tetragonal Ta₄Ir₅Sb₅ [I4̄]
functional: r2SCAN
phonon cutoff frequency: 232 cm^-1
highest long-wavelength LO phonon frequency ω_LO: 232 cm^-1
⟨ω_ph⟩: 152 cm^-1
Debye temperature from the mean lattice vibrational frequency: 292 K
largest phonon band gap: 0 cm^-1
zero-point energy: 28.3 meV/atom

chalcopyrite CdSnAs₂ [I4̄2d]
functional: r2SCAN+rVV10
remark: may be too low, without LO-TO splitting
phonon cutoff frequency: 233 cm^-1

rock-salt RbF [Fm-3m]
functional: r2SCAN
phonon cutoff frequency: 273 cm^-1
highest long-wavelength LO phonon frequency ω_LO: 273 cm^-1
⟨ω_ph⟩: 130 cm^-1
Debye temperature from the mean lattice vibrational frequency: 250 K
largest phonon band gap: 34 cm^-1
zero-point energy: 24.2 meV/atom
lab value: zone-centre LO phonon = 286 cm⁻¹ (infrared reflectivity oscillator fit), Debye temperature = 212 K (NaCl structure, 298 K, from elastic constants, from room-temperature elastic constants)

tetragonal ordered In₀.₅Al₀.₅Sb [I4̄2d]
functional: r2SCAN+rVV10
phonon cutoff frequency: 320 cm^-1
highest long-wavelength LO phonon frequency ω_LO: 320 cm^-1
⟨ω_ph⟩: 159 cm^-1
Debye temperature from the mean lattice vibrational frequency: 304 K
largest phonon band gap: 109 cm^-1
zero-point energy: 29.5 meV/atom

trigonal SrMnSbO₆ [P312]
functional: r2SCAN+U
remark: may be too low, without LO-TO splitting
phonon cutoff frequency: 667 cm^-1

monoclinic Na₂LiIrO₄ [P2/m]
functional: r2SCAN
phonon cutoff frequency: 714 cm^-1
highest long-wavelength LO phonon frequency ω_LO: 714 cm^-1
⟨ω_ph⟩: 345 cm^-1
Debye temperature from the mean lattice vibrational frequency: 662 K
largest phonon band gap: 0 cm^-1
zero-point energy: 64.1 meV/atom

cubic ordered Cd₀.₇₅Zn₀.₂₅Te [P4̄3m]
functional: r2SCAN+rVV10
phonon cutoff frequency: 182 cm^-1
highest long-wavelength LO phonon frequency ω_LO: 182 cm^-1
⟨ω_ph⟩: 107 cm^-1
Debye temperature from the mean lattice vibrational frequency: 206 K
largest phonon band gap: 0 cm^-1
zero-point energy: 20.0 meV/atom

rhombohedral Li₈CeO₆ [R3̄]
functional: r2SCAN
phonon cutoff frequency: 735 cm^-1
highest long-wavelength LO phonon frequency ω_LO: 725 cm^-1
⟨ω_ph⟩: 381 cm^-1
Debye temperature from the mean lattice vibrational frequency: 731 K
largest phonon band gap: 55 cm^-1
zero-point energy: 70.9 meV/atom

LaCuTeS [P21/c]
functional: r2SCAN
phonon cutoff frequency: 291 cm^-1
highest long-wavelength LO phonon frequency ω_LO: 291 cm^-1
⟨ω_ph⟩: 139 cm^-1
Debye temperature from the mean lattice vibrational frequency: 267 K
largest phonon band gap: 37 cm^-1
zero-point energy: 25.9 meV/atom

tetragonal Ga₄GeSb₂Se [I4̄2m]
functional: r2SCAN+rVV10
phonon cutoff frequency: 271 cm^-1
highest long-wavelength LO phonon frequency ω_LO: 271 cm^-1
⟨ω_ph⟩: 154 cm^-1
Debye temperature from the mean lattice vibrational frequency: 296 K
largest phonon band gap: 13 cm^-1
zero-point energy: 28.7 meV/atom

zinc-blende CdTe [F-43m]
functional: r2SCAN+rVV10
phonon cutoff frequency: 166 cm^-1
highest long-wavelength LO phonon frequency ω_LO: 166 cm^-1
⟨ω_ph⟩: 101 cm^-1
Debye temperature from the mean lattice vibrational frequency: 194 K
largest phonon band gap: 0 cm^-1
zero-point energy: 18.8 meV/atom
lab value: zone-centre LO phonon = 171 cm⁻¹ (sphalerite), Debye temperature = 164 K (sphalerite, 0 K)

tetragonal MnMoO₄ [I4̄]
functional: r2SCAN+U+rVV10
phonon cutoff frequency: 973 cm^-1

cubic BaLa₂O₄ [Fd3̄m]
functional: r2SCAN
phonon cutoff frequency: 493 cm^-1
highest long-wavelength LO phonon frequency ω_LO: 492 cm^-1
⟨ω_ph⟩: 231 cm^-1
Debye temperature from the mean lattice vibrational frequency: 443 K
largest phonon band gap: 75 cm^-1
zero-point energy: 42.9 meV/atom

tetragonal NaMnSb [P4/nmm]
functional: r2SCAN
phonon cutoff frequency: 218 cm^-1
highest long-wavelength LO phonon frequency ω_LO: 215 cm^-1
⟨ω_ph⟩: 132 cm^-1
Debye temperature from the mean lattice vibrational frequency: 253 K
largest phonon band gap: 0 cm^-1
zero-point energy: 24.6 meV/atom

Rb2WO4 [C2/m]
functional: r2SCAN
phonon cutoff frequency: 939 cm^-1
⟨ω_ph⟩: 291 cm^-1
Debye temperature from the mean lattice vibrational frequency: 559 K
largest phonon band gap: 465 cm^-1
zero-point energy: 54.2 meV/atom
c_v at 298 K: 0.338 J/g·K

rhombohedral LuSF [R3̄m]
functional: r2SCAN
phonon cutoff frequency: 511 cm^-1
⟨ω_ph⟩: 220 cm^-1
Debye temperature from the mean lattice vibrational frequency: 422 K
largest phonon band gap: 0 cm^-1
zero-point energy: 40.9 meV/atom
c_v at 298 K: 0.296 J/g·K

monoclinic Cd(H₂PO₄)₂·2H₂O [P2₁/c]
functional: r2SCAN+rVV10
phonon cutoff frequency: 3394 cm^-1
highest long-wavelength LO phonon frequency ω_LO: 3394 cm^-1
⟨ω_ph⟩: 921 cm^-1
Debye temperature from the mean lattice vibrational frequency: 1767 K
largest phonon band gap: 1004 cm^-1
zero-point energy: 171.3 meV/atom

wurtzite GaN [P6₃mc]
functional: r2SCAN
phonon cutoff frequency: 739 cm^-1
highest long-wavelength LO phonon frequency ω_LO: 739 cm^-1
⟨ω_ph⟩: 421 cm^-1
Debye temperature from the mean lattice vibrational frequency: 808 K
largest phonon band gap: 188 cm^-1
zero-point energy: 78.4 meV/atom
lab value: zone-centre LO phonon = 741 cm⁻¹ (E1, Raman), Debye temperature = 600 K (wurtzite)

monoclinic Ba₂CaAg₂S₄ [C2/m]
functional: r2SCAN+rVV10
phonon cutoff frequency: 293 cm^-1
highest long-wavelength LO phonon frequency ω_LO: 290 cm^-1
⟨ω_ph⟩: 147 cm^-1
Debye temperature from the mean lattice vibrational frequency: 282 K
largest phonon band gap: 0 cm^-1
zero-point energy: 27.3 meV/atom

L21 Co₂MnSi
functional: r2SCAN
phonon cutoff frequency: 381 cm^-1
⟨ω_ph⟩: 261 cm^-1
Debye temperature from the mean lattice vibrational frequency: 501 K
largest phonon band gap: 0 cm^-1
zero-point energy: 48.6 meV/atom
c_v at 298 K: 0.433 J/g·K
lab value: Debye temperature = 520 K (calorimetric, low-temperature specific heat)

Li5NBr2 [Immm]
functional: r2SCAN
phonon cutoff frequency: 687 cm^-1
highest long-wavelength LO phonon frequency ω_LO: 687 cm^-1
⟨ω_ph⟩: 291 cm^-1
Debye temperature from the mean lattice vibrational frequency: 559 K
largest phonon band gap: 14 cm^-1
zero-point energy: 54.2 meV/atom

tetragonal Si₂BP [I4̄2d]
functional: r2SCAN
phonon cutoff frequency: 795 cm^-1
highest long-wavelength LO phonon frequency ω_LO: 795 cm^-1
⟨ω_ph⟩: 429 cm^-1
Debye temperature from the mean lattice vibrational frequency: 823 K
largest phonon band gap: 148 cm^-1
zero-point energy: 79.8 meV/atom

tetragonal SrMnGe [P4/nmm]
functional: r2SCAN+rVV10
remark: may be too low, without LO-TO splitting
phonon cutoff frequency: 219 cm^-1

tetragonal Li₄NH [I4₁/a]
functional: r2SCAN
phonon cutoff frequency: 984 cm^-1
highest long-wavelength LO phonon frequency ω_LO: 977 cm^-1
⟨ω_ph⟩: 471 cm^-1
Debye temperature from the mean lattice vibrational frequency: 904 K
largest phonon band gap: 79 cm^-1
zero-point energy: 87.7 meV/atom